Simulation summary

spinel cadmium indium oxide in Fd-3m, Sn substituting for In (Sn_In) by a hydrogen-like model (on r²SCAN's band mass) (remark: a hydrogen-like estimate) -> donor ionisation energy E_C − E_D calculated with DD-RSH-CAM 0.03 eV, deepest defect level from the nearest band edge (DD-RSH-CAM) 0.03 eV
wurtzite-derived Zn2SbN3 in Cmc21 by r2SCAN meta-GGA -> shear modulus G 70 GPa, tensile modulus 181 GPa
PbZrO3 in Amm2 by r²SCAN0 -> magnetization M 0.0 μB/atom
FeBe3Cd4Sn8P16 in I-4 by r2SCAN meta-GGA -> shear modulus G 37 GPa, tensile modulus 95 GPa
Sc2AsSe in R-3m, (10-14) surface by r2SCAN meta-GGA -> surface energy 0.6 J m-2
Ca2ZnGe2 in C2/m by r2SCAN meta-GGA -> lowest antisite pair formation energy 0.65 eV
lead metastannate in I4/m by HSE06 hybrid DFT -> computed direct band gap 3.01 eV; vs measured: PbSnO3 (Fd-3m): band gap = 2.8 eV (powder, UV-vis diffuse reflectance)
CuScTi9N9 in P-1 by r2SCAN meta-GGA -> volume 10 Å3/atom
Ag2SiTe3 in Imm2 by r²SCAN+rVV10 -> volume 30 Å3/atom
YZnPO in R-3m by r2SCAN meta-GGA -> volume 16 Å3/atom
Ni5B2 in C2/c, Cl at an interstitial site (Cl_i) by r2SCAN meta-GGA -> volume occupied by a single inserted Cl atom 16.9 Å^3, net cell magnetic moment change ΔM for one added Cl atom 0.00 μ_B
ScZrN in P-6m2, C at an interstitial site (C_i) by r2SCAN meta-GGA -> binding energy of an extra carbon atom to the host lattice 1.53 eV, volume occupied by a single inserted C atom 5.2 Å^3, net cell magnetic moment change ΔM for one added C atom 0.74 μ_B